Within DFT-r2SCAN, HfInGa2 (P2/m) is found to have an average volume per atom of 19.7 Å^3/atom. YThCrCoSi4(103) (Pmmn) was studied in DFT-r2SCAN, where its electron work function equals 3.56 eV. Within r2SCAN+rVV10, Ni3SnTe4 (P-3m1) is found to have a maximum magnetic moment on an individual atom of 0.74 μ_B, a μ0M of 0.00 T and a magnitude of the spin polarization at the Fermi level of 0.00 %. Within r2SCAN+rVV10, Cs8CrO5(N3)3F (P1) is found to have a magnetization M of 0.00 μB/atom. Within DFT-HSE06, BaV13O18 (R-3) is found to have an E_f of -2.72 eV atom⁻¹. CaMn2GeN4 (Pm) was studied in DFT-r2SCAN, where its average volume per atom equals 11.2 Å^3/atom. Ti2MnIr (P4/mmm) was studied in DFT-r2SCAN, where its average volume per atom equals 14.0 Å^3/atom. Within DFT-r2SCAN, YRuVO6 (P2_1/c) is found to have a maximum magnetic moment on an individual atom of 1.17 μ_B. Within derived from diffusion Monte Carlo on cohesion (with LDA's fixed nodes) and from the RPA on formation and cohesion (on r2SCAN's orbitals), beta-tellurium(VI) oxide is found to have a RPA underestimation of the cohesive energy of -0.13 eV atom⁻¹. Within DFT-r2SCAN, ScIn3O3 (P-3) is found to have an average volume per atom of 16.6 Å^3/atom. Within DFT-HSE06, Pb2PoS (R-3m) is found to have a calculated minimum direct band gap of 0.73 eV. Within DFT-r2SCAN, Sr2TiSiO6 (I4_1/amd) is found to have an average volume per atom of 10.8 Å^3/atom. Within r2SCAN+U, cobalt metatitanate (R3c) is found to have a maximum magnetic moment on an individual atom of 2.57 μ_B, a μ0M of 0.00 T and an energetic preference for ferromagnetism over the lowest-lying alternative ordering of -10 meV per magnetic atom. Measurements on CoTiO3 (ilmenite, R-3) find an ordered moment of 3.08 μB (for Co, 1.5 K, neutron powder diffraction). Cr4TcMn5H10 (P4/m) was studied in DFT-r2SCAN, where its calculated VBM–CBM gap equals 0.00 eV. La2PtO5 (P-1) was studied in DFT-r2SCAN, where its magnetization M equals 0.00 μB/atom. Ag2ZrGa (Pmma) was studied in DFT-r2SCAN, where its volumetric mass density equals 8.55 g/cc, its energy relative to competing phases equals 22 meV per atom, its cohesive energy equals 3.91 eV atom⁻¹ and its D(EF) equals 0.40 per eV per atom. Within DFT-r2SCAN, Fe9BeAl17 (P4/mmm) is found to have an E_f of -0.22 eV atom⁻¹. Within r2SCAN+rVV10, LiY2TaS6 (P2_1/c) (without spin polarization) is found to have a calculated VBM–CBM gap of 0.38 eV. NbMnC (P4/nmm) was studied in DFT-PBEsol, where its calculated VBM–CBM gap equals 0.00 eV. Within DFT-r2SCAN, Mn2TiSi(112) (P4/mmm) is found to have an electron work function of 3.97 eV. TiCo2Be(01-18) (R-3m) was studied in DFT-r2SCAN, where its surface energy γ equals 2.54 J/m2. Co3WN5 (P3m1) was studied in DFT-r2SCAN, where its average volume per atom equals 10.1 Å^3/atom. CuGa2PS2 (I-4m2) was studied in r2SCAN+rVV10, where its E_f equals -0.63 eV atom⁻¹. MnNi3Si8 (Pm-3m) (double counting: fixed, bands: r2scan, kelvin: 600) was studied in r2SCAN+DMFT at 600 K with a fixed double counting, paramagnetic, where its Eg (DMFT, paramagnetic) equals 0.0 eV, its m*/m_band (DMFT) equals 1.41, its γ_DMFT per f.u. equals 15.8 mJ/(mol K²), its maximum persistent local magnetic moment along one axis in the paramagnetic state (DMFT) equals 0.48 μ_B and its maximum DMFT instantaneous local moment √⟨m_z²⟩ equals 1.77 μ_B. Within DFT-r2SCAN, Be2B6O11 (P1) is found to have an E_f of -2.63 eV atom⁻¹. Within DFT-HSE06, Bi2Tc2O7 (Ima2) is found to have a calculated minimum direct band gap of 2.37 eV. vanadyl molybdate (P4/n) was studied in DFT-r2SCAN, where its B0 equals 27 GPa. YCr2As3 (P21/m) was studied in r2SCAN+rVV10, where its magnetization M equals 0.00 μB/atom. CoIrO3 (R3c) was studied in r2SCAN+U, where its E_f equals -1.01 eV atom⁻¹. Within r2SCAN+rVV10, CuSn2O3 (P21/m) is found to have an average volume per atom of 14.1 Å^3/atom. Within an independent-particle absorption spectrum (r2SCAN+U, shifted to HSE06's gap), ferberite (iron(II) tungstate) (P2/c) (gap: HSE06, wavelength: 589, thickness: 500) is found to have a calculated blueshift of the optical absorption onset from the electronic band gap of 0.24 eV, a RI at 589 nm of 2.46 and a birefringence (λ = 589 nm) of 0.202. When FeWO4 (P2/c) is measured, the refractive index is 2.4 (ferberite, at 671 nm). Within DFT-r2SCAN, ZrFeSi (P-62m) (remark: the magnetic order is undecided) is found to have a magnetization M of 0.17 μB/atom.